| compound | symmetry | system | functional | remark | result | measured |
|---|---|---|---|---|---|---|
| MgNTa₃ | Cmcm | - | r2SCAN+SOC | - | density of states within about 0.2 eV of the Fermi level 0.274 states/eV per atom | - |
| Pb2Pt2SSe3 | P4mm | - | DFT (LDA) | - | density of states within about 0.2 eV of the Fermi level 0.381 states/eV per atom | - |
| SrMnAlIn2 | P4/mmm | - | WC | not the ground state; doubtful | density of states within about 0.2 eV of the Fermi level 0.351 states/eV per atom | - |
| Rh₂ScTe₂Yb | P4̄m2 | -1% (001) biaxial strain | r2SCAN-L | - | density of states within about 0.2 eV of the Fermi level 0.559 states/eV per atom; energy relative to the unstrained cell 2.518 meV/atom; mean in-plane stress, positive in tension -1.713 GPa | - |
| Ge₂RuZr₂ | P4/mbm | +1% strain applied along the [110] axis | DFT-PBEsol | - | density of states within about 0.2 eV of the Fermi level 0.354 states/eV per atom; energy relative to the unstrained cell 1.419 meV/atom; uniaxial stress, positive in tension 2.574 GPa | - |
| Al₅Ni₂Ta | I4/mmm | - | SCAN+rVV10 | - | density of states within about 0.2 eV of the Fermi level 0.276 states/eV per atom | - |
| 1T-TaSe2 | P-3m1 | - | rev-vdW-DF2 | - | density of states within about 0.2 eV of the Fermi level 0.514 states/eV per atom; mean Fermi velocity 5.335 10⁵ m/s; shear modulus (Hill average) 30.99 GPa; Young's modulus (Hill average) 75.01 GPa; elastic constant C11 140.1 GPa; elastic constant C12 24.61 GPa | - |
| NbS₅SeSn₂ | P3m1 | -0.75% strain applied along the [112̄0] axis | r2SCAN+rVV10 | - | density of states within about 0.2 eV of the Fermi level 0.258 states/eV per atom; energy relative to the unstrained cell 0.542 meV/atom; uniaxial stress, positive in tension -1.008 GPa | - |
| Ca₂InPt₂ | C2/c | - | DFT-r2SCAN | - | density of states within about 0.2 eV of the Fermi level 0.315 states/eV per atom | - |
| AgNi₅Sn₂ | R3m | external pressure of 2 GPa | rev-vdW-DF2 | - | density of states within about 0.2 eV of the Fermi level 0.657 states/eV per atom | - |
| AuBa | Pnma | - | DFT-HSE06 | - | density of states within about 0.2 eV of the Fermi level 0.451 states/eV per atom | - |
| SnTi₂ | P6₃/mmc | +3% strain applied along the [112̄0] axis | DFT-PBEsol | - | density of states within about 0.2 eV of the Fermi level 0.657 states/eV per atom; energy relative to the unstrained cell 8.300 meV/atom; uniaxial stress, positive in tension 4.945 GPa | - |
| Hf₄Mn₅W | P4/mmm | - | WC | - | density of states within about 0.2 eV of the Fermi level 0.882 states/eV per atom; spin polarisation near the Fermi level -39.93 %; largest spin moment on one atom 0.876 μB | - |
| Ag₃InSn₂ | P6/mmm | - | DFT-HSE06 | - | density of states within about 0.2 eV of the Fermi level 0.288 states/eV per atom | - |
| Ge₃P₄Pd | I4̄2m | - | optB86b-vdW | - | density of states within about 0.2 eV of the Fermi level 0.061 states/eV per atom | - |
| Mn3Ni7 | C2/m | - | DFT-r2SCAN | not the ground state | density of states within about 0.2 eV of the Fermi level 0.494 states/eV per atom; spin polarisation near the Fermi level -34.66 %; largest spin moment on one atom 3.663 μB | - |
| CoPd3 | R-3m | - | OFR2 | - | density of states within about 0.2 eV of the Fermi level 1.001 states/eV per atom; mean Fermi velocity 3.715 10⁵ m/s; spin polarisation near the Fermi level -47.42 %; largest spin moment on one atom 2.059 μB | CoPd3 (alloy, Fm-3m): ordered moment = 2 μB (for Co, neutron diffuse scattering) |
| GaNi₃ | I4/mmm | +1.5% strain applied along the [110] axis | SOGGA11 | doubtful: the average over energy may be far from the value at the Fermi level itself, and can even change the other way | density of states within about 0.2 eV of the Fermi level 1.521 states/eV per atom | - |
| AgPdSn₆ | R3̄ | - | r2SCAN+rVV10 | - | density of states within about 0.2 eV of the Fermi level 0.413 states/eV per atom | - |
| Sr2PtCu | P63/mmc | -3% biaxial strain in the (0001) plane | DFT-HSE06 | - | density of states within about 0.2 eV of the Fermi level 0.661 states/eV per atom; energy relative to the unstrained cell 14.97 meV/atom; mean in-plane stress, positive in tension -2.787 GPa | - |
| AlLaO | P4/nmm | - | DFT-PBEsol | - | density of states within about 0.2 eV of the Fermi level 0.555 states/eV per atom; elastic constant C11 91.90 GPa; elastic constant C12 37.56 GPa; elastic constant C13 37.86 GPa; elastic constant C33 118.8 GPa; elastic constant C44 -4.90 GPa | - |
| BaFe2Si | P63/mmc | - | DFT-HSE06 | doubtful: the cell isn't fully relaxed | density of states within about 0.2 eV of the Fermi level 0.583 states/eV per atom; spin polarisation near the Fermi level -64.27 %; largest spin moment on one atom 2.949 μB | - |
| La | I4/mmm | - | DFT-PBEsol | - | density of states within about 0.2 eV of the Fermi level 1.947 states/eV per atom; mean Fermi velocity 4.049 10⁵ m/s | - |
| L10 NiFe | P4/mmm | +1.12% shear strain between [100] and [001] | DFT-r2SCAN | - | density of states within about 0.2 eV of the Fermi level 0.609 states/eV per atom; mean Fermi velocity 5.270 10⁵ m/s; spin polarisation near the Fermi level -56.08 %; largest spin moment on one atom 2.930 μB; energy relative to the unstrained cell 0.475 meV/atom; shear stress 1.278 GPa | unstrained NiFe (alloy, Fm-3m): ordered moment = 2.6 μB (for Fe, neutron diffuse scattering) |